ordered Mg0.5Cd0.5Cr2Se4 (F-43m, no. 216), spins alternating (001) planes
functional: DFT-PBEsol
magnetic moment: 0.0 μB/atom

Al3O6V (Pc, no. 7)
functional: PBE+U
magnetic moment: 0.2 μB/atom

AgZr3 (Pm-3m, no. 221)
functional: PET-OMat-S (machine-learned potential)
lowest zone-centre optic mode frequency (negative when imaginary): 104.7 cm-1

Al3As2Sb (Pm, no. 6)
functional: DFT-PBE
volume per atom: 26 A^3/atom

In2Ni3S2 (R-3m, no. 166), -1.5% uniaxial strain along [0001]
functional: DFT-r2SCAN
density of states N(E) averaged over approximately EF ± 0.2 eV: 0.417 states/eV per atom

C5Si4Ti (R3m, no. 160)
functional: DFT-PBE
remark: without LO-TO splitting
top zone-centre optical mode: 864 cm-1

ordered Mg0.5Zn0.5O (R-3m, no. 166), -1% biaxial strain in the (0001) plane
functional: PBE+D3(BJ)
ΔE vs. the undeformed cell: 2.549 meV per atom
mean in-plane stress σ∥ (positive = tensile): -3.674 GPa

ordered Ta0.5Nb0.5P (Imm2, no. 44)
functional: PW91
compression modulus: 196 GPa

GeNiSTe (R3m, no. 160)
functional: DFT-PBEsol
density of states N(E) averaged over approximately EF ± 0.2 eV: 0.621 states/eV per atom
avg. Fermi velocity vF: 6.516 10⁵ m/s

C2MoTa (P4/mmm, no. 123)
functional: MACE-MPA-0 (machine-learned potential)
compression modulus: 383 GPa

ordered Ga0.25Al0.75N (P-43m, no. 215)
functional: DFT-HSE06
calculated minimum direct band gap: 4.687 eV
experiment: Ga0.25Al0.75N (alloy, P63mc): band gap 5.2 eV (film, doped, 295 K, photoluminescence)

WMo2VTe8 (Pm), +2.4% biaxial strain in the (001) plane
functional: DFT (LDA)
density of states N(E) averaged over approximately EF ± 0.4 eV: 0.399 states/eV per atom

ordered SnSe1.25S0.75 (Cm, no. 8), -0.5% uniaxial strain along [100]
functional: PBE+D3
remark: doubtful
hole effective mass (harmonic mean over directions): 0.720 mₑ

ordered Sn0.5Ge0.5O2 (Cmmm, no. 65), +2% biaxial strain in the (001) plane, other dimensions held
functional: DFT-PBEsol
mean distance to the closest neighbouring atom: 1.957 Å
shortest Sn–neighbor distance in the first coordination shell: 2.048 Å
longest Sn bond length in the first coordination shell: 2.130 Å

wurtzite ZnTe (P63mc), +1.5% biaxial strain in the (0001) plane
functional: PBE+D3(BJ)
ΔE vs. the undeformed cell: 3.031 meV per atom
mean in-plane stress σ∥ (positive = tensile): 1.517 GPa

zinc monoxide (ZnO) (Cmc21, no. 36)
functional: rigid-ion Morse (force field)
volume per atom: 12 A^3/atom
experiment: ZnO (P63mc): volume 11.80 Å³/atom (diffraction)